IrNi₃Si₄ (space group Pm), Al(Si) (site 2 of 4), 25% Al-doped by SCAN → near-Fermi-level density of states (DOS, window half-width ≈ 0.4 eV) 0.254 states/eV per atom
Ga2AlAs3 (space group Pm) by PET-OMat-S (machine-learned potential) → atomic volume 23.7 Å³/atom
AlInScN₃ (space group P3m1), V(N)× (next to 3 In and 3 Sc), 24-atom cell, chemical potentials of the pure elements by r2SCAN (remark: doubtful: it includes the strain energy of another functional's geometry) → ΔEf 3.31 eV
2H-gallium monosulfide by LDA → me* 0.59 m_e
Ga₂In₂As₃Sb (space group Cm) by PET-OMAD-S (machine-learned potential) → atomic volume 26.8 Å³/atom
YNbO4 (space group P2/c) by HSE06@PBE → calculated E_gap 5.42 eV [experimental value: YNbO4 (monoclinic fergusonite, C2/c): band gap = 4.55 eV (powder, UV-vis diffuse reflectance)]
NbZrCN (space group R3m), C(N)×, 28-atom cell, chemical potentials of the pure elements by PBEsol → ΔEf 1.62 eV
LiAlSe₂ (lithium aluminum diselenide) (space group I4̄2d) by PBEsol → formation energy from the elements -1.05 eV/atom
hexagonal close-packed lutecium(0001) surface, thickness t = 16.1 Å by PBEsol+SOC → near-Fermi-level density of states (DOS, window half-width ≈ 0.2 eV) 1.978 states/eV per atom
NiPtHf₂Ge₂ (space group R3m) by SevenNet-0 (machine-learned potential) → G_VRH 30.35 GPa, aggregate Young's modulus Y (VRH) 84.91 GPa, elastic stiffness coefficient c11 183.1 GPa, elastic stiffness coefficient c12 120.1 GPa, elastic stiffness coefficient c13 118.9 GPa, elastic stiffness coefficient c33 177.7 GPa
GaAs (gallium monoarsenide), (1 1 0) facet, thickness t = 10.2 Å by optB88-vdW → E_vac − E_VBM 5.05 eV [experimental value: ionisation energy = 5.5 eV (zinc blende, single crystal, (110) face, cleaved in UHV)]
FeSi-type SnRh(0 0 1) surface, thickness t = 5.1 Å by PBEsol → near-Fermi-level density of states (DOS, window half-width ≈ 0.2 eV) 0.507 states/eV per atom
MoTiS₂Se₂ (space group P3m1), V(S)× (next to 3 Ti), periodic cell with 24 atoms by PBE+D3(BJ) → near-Fermi-level density of states (DOS, window half-width ≈ 0.4 eV) 0.288 states/eV per atom
Cu₂SrSb₂(1 0 0) surface (space group P4/nmm), thickness t = 6.9 Å by PET-OMat-S (machine-learned potential) → specific surface energy 0.51 J m⁻²
TiSnPbSrO₆ (space group P4mm) by PBEsol+U → calculated E_gap 2.09 eV
GaInSb₂ (space group P3m1), Te(Sb) (next to 3 Ga and 1 In), 12.5% Te-doped by PBEsol → calculated E_gap (HOMO-LUMO) 0.000 eV